Simulation summary

TiZrHf2O8 (space group P2), +1.6% uniaxial strain along [001] / DFT (PBE) / E(ε) − E(0) 0.988 meV/atom / tension-positive uniaxial stress 1.585 GPa
InGaAlN3 (space group P3m1), +3.6% uniaxial strain along [11-20], other dimensions held / DFT (PBEsol) / computed band gap 0.62 eV
Ga2PSb (space group P-4m2) / PET-OMAD-S (machine-learned potential) / modulus of rigidity (Hill average) 34.17 GPa / E_Hill 86.40 GPa / C11 115.8 GPa / C12 21.92 GPa / C13 45.73 GPa / C33 91.72 GPa
Sn3PbO4 (space group Cm) / rev-vdW-DF2 / computed band gap 1.37 eV
PtTi3 (space group Pm-3n), +1.5% uniaxial strain along [111] / PET-OMat-S (machine-learned potential) / average volume per atom 16.1 Å³ per atom [measured: unstrained PtTi3 (Pm-3n): volume = 15.91 Å³/atom (diffraction)]
Fe2Mn3LiO8 (space group R3m), at 3 GPa / DFT (PBEsol) / relative volume change -1.513 %
NiPt7Ge3Si5 (space group Pm), +2.4% biaxial strain in the (001) plane / DFT (PBEsol) / d_max from Pt to its first coordination shell 3.001 Å / strain perpendicular to the (001) plane -2.472 %
SnCdO2 (space group P4/nmm), on the lattice of MgSnO2 / revPBE+D3 / computed band gap 0.86 eV
CdZnPt2F12 (space group P-1), -4.5% biaxial strain in the (001) plane / DFT (PBE) / d_max from Cd to its first coordination shell 2.264 Å / strain perpendicular to the (001) plane 5.373 %
Zn3MgCa2O6 (space group R3), -3% biaxial strain in the (0001) plane, other dimensions held / DFT (PBEsol) / conduction-band effective mass 0.26 m₀
TlPd5As (space group P4/mmm), +2% uniaxial strain along [100], other dimensions held / DFT (r2SCAN) / computed band gap 0.00 eV
TiSiO4 (space group C2), +2% biaxial strain in the (001) plane, other dimensions held / DFT (PBEsol) (remark: doubtful) / conduction-band effective mass 7.24 m₀
MoCrO6, 2D sheet / DFT (PBE) / formation energy per atom -1.66 eV/atom
AlSc3O6 (space group R3) / WC / conduction-band effective mass 2.40 m₀
hcp Li / PW91 / density of electronic states g(E) within roughly 0.2 eV on either side of the Fermi level 0.491 states/eV per atom / mean carrier speed at the Fermi energy 7.879 10⁵ m/s
bixbyite In2O3 (space group Ia-3) / DFT (PBE) / formation energy per atom -1.57 eV/atom [measured: formation enthalpy = -925.8 kJ/mol (298 K, Kubaschewski thermochemical tables)]
ZnMgTe2 (space group P3m1) / DFT (PBE) / density 4.476 g/cm3 / average distance from each atom to its closest neighbor 2.725 Å / unit-cell parameter a 4.472 Å / unit cell dimension c 14.77 Å / average Te-site bond length (4 nearest neighbors) 2.750 Å
cubic AlP, +2.25% shear strain between [110] and [001] / DFT (r2SCAN) (remark: without LO-TO splitting) / maximum zone-center phonon frequency (no LO-TO splitting) 443 cm^-1 [measured: unstrained AlP (F-43m): zone-centre TO phonon = 13.2 THz]
Sc2MnFeSi2 (space group P-4m2), on the lattice of La2MnFeSi2 / revTPSS / density of electronic states g(E) within roughly 0.2 eV on either side of the Fermi level 1.009 states/eV per atom
In4AlP5 (space group I-4) / DFT (PBE) / computed E_g^dir 0.925 eV [measured: Al0.2In0.8P (P63mc): band gap = 1.8 eV (nanostructure, 300 K, broad cathodoluminescence peak assigned to the shell)]
GeBi2Sb2Te7 (space group P3m1), -2.4% biaxial strain in the (0001) plane / optB88-vdW / average volume per atom 33.8 Å³ per atom
GaIn6Sb7 (space group R3m), +1.6% biaxial strain in the (0001) plane / DFT (PBE) / E(ε) − E(0) 4.344 meV/atom / mean in-plane stress σ_∥ (positive = tensile) 1.193 GPa
MoW3S8 (space group Pm) / vdW-DF-cx / density of electronic states g(E) within roughly 0.4 eV on either side of the Fermi level 0.299 states/eV per atom
SrH2 (space group Fm-3m) / SCAN / computed band gap 1.17 eV
Ag3Ni2Sr (space group P6/mmm) / DFT-LDA (remark: doubtful) / density of electronic states g(E) within roughly 0.2 eV on either side of the Fermi level 0.554 states/eV per atom
TaNbCN (space group Pm) / DFT (PBEsol) / computed band gap 0.00 eV
Nb3ZrHf2N6 (space group P3m1), +2% biaxial strain in the (0001) plane, other dimensions held / MACE-MPA-0 (machine-learned potential) / E(ε) − E(0) 15.60 meV/atom / mean in-plane stress σ_∥ (positive = tensile) 10.26 GPa
B3N2P (space group Cm) / GFN1-xTB (tight binding) / polycrystalline transverse sound velocity 5.976 km s⁻¹ / θ_D^el 931.4 K
GaP, +3% shear strain between [110] and [001] / GFN1-xTB (tight binding) (remark: without LO-TO splitting) / maximum zone-center phonon frequency (no LO-TO splitting) 310 cm^-1 [measured: unstrained GaP (F-43m): highest zone-centre phonon = 364.2 cm⁻¹ (far-infrared ellipsometry)]
Ga2AlP3 (space group P3m1), -1.2% biaxial strain in the (0001) plane / DFT (PBEsol) / unit-cell parameter a 3.808 Å / unit cell dimension c 18.98 Å / density 3.612 g/cm3 / average distance from each atom to its closest neighbor 2.342 Å / shortest Ga–X distance (X in the first shell) 2.340 Å / d_max from Ga to its first coordination shell 2.357 Å
AlBiSc2O6 (space group R3), +2% uniaxial strain along [0001] / revPBE / computed E_g^dir 2.715 eV
Ba2ZnAsBi (space group Ima2) / MACE-MPA-0 (machine-learned potential) / modulus of rigidity (Hill average) 14.64 GPa / E_Hill 38.06 GPa / ν_VRH 0.300 / v_L (polycrystal) 2.940 km s⁻¹ / polycrystalline transverse sound velocity 1.572 km s⁻¹ / θ_D^el 159.8 K